Computed values

compound  space group  case  measured  method  remark  result
MgSn₂HgS₄  No. 10  -  -  GGA-PBEsol  without LO-TO splitting  maximum zone-center phonon frequency (no LO-TO splitting) 247 1/cm
ZrNi₂As₂  No. 164  -  -  DFT-LDA  -  mean atomic volume 15.4 A^3/atom
Ba₃Fe₂PbO₉  No. 164  -  -  DFT-LDA  not the ground state  density of states N(E) averaged over approximately EF ± 0.4 eV 0.327 states/eV per atom; degree of spin polarisation around EF -33.86 %; maximum spin magnetic moment on a single atom 2.884 Bohr magnetons
TiHfSb  No. 107  -  -  DFT-LDA  -  density of states N(E) averaged over approximately EF ± 0.2 eV 1.028 states/eV per atom; Fermi-surface average of vF 2.371 10⁵ m/s
Ta5NbC4  P4/m  at 1.5 GPa  -  r2SCAN+SOC  -  density of states N(E) averaged over approximately EF ± 0.2 eV 0.386 states/eV per atom
SrNiZnAl₂  No. 107  -  -  HSE06 hybrid DFT  -  density of states N(E) averaged over approximately EF ± 0.2 eV 0.471 states/eV per atom; isotropic shear modulus μ (Hill approximation) 30.45 GPa; Hill-averaged Young's modulus 78.73 GPa; stiffness matrix element C11 101.5 GPa; stiffness matrix element C12 30.53 GPa; stiffness matrix element C13 53.95 GPa
AuGaSe₂  No. 84  +2% (110) biaxial strain, out-of-plane dimension fixed  -  r2SCAN meta-GGA  -  E_strain 2.936 meV/atom; mean biaxial stress (tension positive) 0.734 GPa
BeCd₃S₄  No. 121  -  -  vdW-DF3-opt1  -  mean atomic volume 21.8 A^3/atom
SrPd₇  No. 225  -  -  HSE06 hybrid DFT  -  ΔEf -0.25 eV/atom
AgTl₄AlSe₈  No. 111  -  -  GGA-PBEsol  without LO-TO splitting  maximum zone-center phonon frequency (no LO-TO splitting) 352 1/cm
CdTlAs₃O₆  No. 146  -  -  vdW-DF  -  mean atomic volume 20.2 A^3/atom
NaKTl₂Br₄  No. 65  -  -  DFT-LDA  -  mean atomic volume 31.7 A^3/atom
Co₂NiSi₃P₆  No. 5  -  -  HISS  doubtful  theoretical lowest direct bandgap 0.862 eV
FeRhCoSi  No. 216  uniaxial [001] strain of -2%  -  HSE12s  -  density of states N(E) averaged over approximately EF ± 0.2 eV 0.120 states/eV per atom; degree of spin polarisation around EF 99.99 %; maximum spin magnetic moment on a single atom 3.690 Bohr magnetons; E_strain 3.328 meV/atom; axial stress under uniaxial loading (tensile positive) -4.310 GPa
Y₂IrAgC  No. 123  -  -  PET-OMat-S (machine-learned potential)  -  mean atomic volume 19.5 A^3/atom
Sr2Ca2SbBiO  I4mm  -2% uniaxial strain along [001]  -  MACE-MPA-0 (machine-learned potential)  -  E_strain 2.775 meV/atom; axial stress under uniaxial loading (tensile positive) -1.550 GPa
Sn₂ZrS₃Te₃  No. 156  -  -  r2SCAN+rVV10  without LO-TO splitting  maximum zone-center phonon frequency (no LO-TO splitting) 313 1/cm
SrMgPd₂  No. 166  -  -  r2SCAN+SOC  -  mean atomic volume 23.2 A^3/atom
BaMnWO₆  No. 149  +2% strain along [112̄0], no Poisson relaxation  -  GGA-PBEsol  -  total magnetic moment per atom 0.33 μB/atom
Ag2CdPbS2Se2  Fmm2  +2.4% shear strain between [100] and [010]  -  MACE-MPA-0 (machine-learned potential)  -  frequency of the lowest Γ-point optical mode (negative values denote imaginary frequencies) 32.62 1/cm
CsBeBr₂Cl  No. 36  -  -  HSE06 hybrid DFT  -  theoretical electronic band gap 6.04 eV
Rb₂ZrCl₂Br₄  No. 12  -  -  LAK  doubtful: it includes the strain energy of another functional's geometry  ΔEf -2.13 eV/atom
ZrNbV₄  No. 216  uniaxial [111] strain of +0.5%  -  r2SCAN meta-GGA  -  density of states N(E) averaged over approximately EF ± 0.2 eV 1.811 states/eV per atom; E_strain -0.024 meV/atom; axial stress under uniaxial loading (tensile positive) -0.052 GPa
LaBrI₂  No. 63  (010) in-plane biaxial strain of +3%  -  r2SCAN+D3(BJ)  without LO-TO splitting  maximum zone-center phonon frequency (no LO-TO splitting) 154 1/cm
ordered HgS₀.₂₅Se₀.₇₅  No. 8  -  -  MACE-MPA-0 (machine-learned potential)  -  frequency of the lowest Γ-point optical mode (negative values denote imaginary frequencies) 19.26 1/cm
PtNi₄  No. 87  -  -  GGA-PBEsol  -  frequency of the lowest Γ-point optical mode (negative values denote imaginary frequencies) 161.4 1/cm
Hf2Sn  I4/mcm  -  -  r2SCAN meta-GGA  -  ΔEf -0.34 eV/atom
AlB₂  No. 191  -  -  OFR2  -  theoretical electronic band gap 0.00 eV
AgCaAsS₄  No. 82  -  -  GGA-PBEsol  -  stiffness matrix element C44 -4.71 GPa
ScPt₂Zn₃  No. 191  -  -  HISS  without LO-TO splitting  maximum zone-center phonon frequency (no LO-TO splitting) 296 1/cm
RbAuC2  P4/mmm  -  highest zone-centre phonon = 1991 cm⁻¹ (powder, Raman)  r2SCAN meta-GGA  without LO-TO splitting  maximum zone-center phonon frequency (no LO-TO splitting) 2023 1/cm
TaZr₂TiN₄  No. 25  -  -  GAM  -  mean atomic volume 11.2 A^3/atom